{"compound": "TiTe₃ (titanium tritelluride)", "space_group": "P2₁/m", "method": "r2SCAN+D3(BJ)", "volume [Å³ per atom]": 27.1}
{"compound": "Mg5Rh6Sn", "space_group": "Cmmm", "method": "PBEsol", "volume [Å³ per atom]": 14.9}
{"compound": "ordered CsRb₀.₅KLi₀.₅Bi", "space_group": "R3m", "method": "r2SCAN", "volume [Å³ per atom]": 43.4}
{"compound": "YVO₄ (yttrium orthovanadate)", "space_group": "I4₁/amd", "method": "HSE06", "volume [Å³ per atom]": 13.2, "expt.": "volume 13.28 Å³/atom (diffraction)"}
{"compound": "ordered Sr₀.₅Ca₀.₅SnTe₂", "space_group": "P2/m", "method": "PET-OMAD-S (machine-learned potential)", "volume [Å³ per atom]": 32.8}
{"compound": "Al₃Ga₃N₂P₃As", "space_group": "Cm", "method": "PET-OMat-S+D3(BJ) (machine-learned potential)", "volume [Å³ per atom]": 17.0}
{"compound": "Ta3NbPt5", "space_group": "Imm2", "method": "r2SCAN", "volume [Å³ per atom]": 16.3}
{"compound": "Ce2Si7", "space_group": "Cmmm", "method": "r2SCAN", "volume [Å³ per atom]": 17.3}
{"compound": "Ta₁₀W₈CoRu", "space_group": "I4/mmm", "method": "SevenNet-l3i5 (machine-learned potential)", "volume [Å³ per atom]": 16.7}
{"compound": "Ta₇VCr₂Rh₂", "space_group": "Cm", "method": "HSE06", "volume [Å³ per atom]": 15.8}
{"compound": "ordered Cu₂Zn₀.₅Hg₀.₅GeSe₃Te", "space_group": "Amm2", "method": "PET-OMat-S (machine-learned potential)", "volume [Å³ per atom]": 24.7}
{"compound": "Mg₂CdHf₃N₆", "space_group": "P31m", "method": "r2SCAN", "volume [Å³ per atom]": 12.8}
{"compound": "Sc₄Al₂As₅Se", "space_group": "P1", "method": "SOGGA", "volume [Å³ per atom]": 19.3}
{"compound": "cubic ReO3", "space_group": "Pm-3m", "method": "MACE-MPA-0 (machine-learned potential)", "volume [Å³ per atom]": 13.6, "expt.": "volume 13.02 Å³/atom (diffraction)"}
{"compound": "Y₃Sc₃In₂N₈", "space_group": "P2/m", "method": "MACE-MPA-0 (machine-learned potential)", "volume [Å³ per atom]": 13.0}
{"compound": "TiS₂ (titanium disulfide)", "space_group": "P6₃mc", "method": "HSE06+D3", "volume [Å³ per atom]": 19.7, "expt.": "TiS2 (C2/m): volume 39.12 Å³/atom (diffraction)"}